Simulation summary

niobium manganese phosphide (NbMnP) (Pnma, No. 62) by PBE -> atomic volume 13.2 Å3/atom
Cr<sub>4</sub>S<sub>3</sub>Se<sub>3</sub> (R3, No. 146), uniaxial [0001] strain of +1.6% by r2SCAN -> atomic volume 18.8 Å3/atom
MoSe<sub>2</sub>Te<sub>2</sub>Ti (P-6m2, No. 187), under biaxial strain of -0.8% in the (0001) plane by PBE+D3(BJ) -> atomic volume 22.1 Å3/atom
CN<sub>2</sub>TiW<sub>2</sub> (P-6m2, No. 187) by r2SCAN -> atomic volume 10.1 Å3/atom
HfSeTe (P2<sub>1</sub>/m, No. 11) by PBE+D3(BJ) -> atomic volume 27.0 Å3/atom
LiGaAsCl (I212121), +2% biaxial strain in the (010) plane by PBE -> atomic volume 24.1 Å3/atom
wurtzite InP (P6<sub>3</sub>mc, No. 186) by PBEsol -> atomic volume 25.8 Å3/atom [measured: InP (F-43m): volume = 25.27 Å³/atom (diffraction)]
Sn5Si6 (C2/c) by PET-OMat-S (machine-learned potential) -> atomic volume 22.4 Å3/atom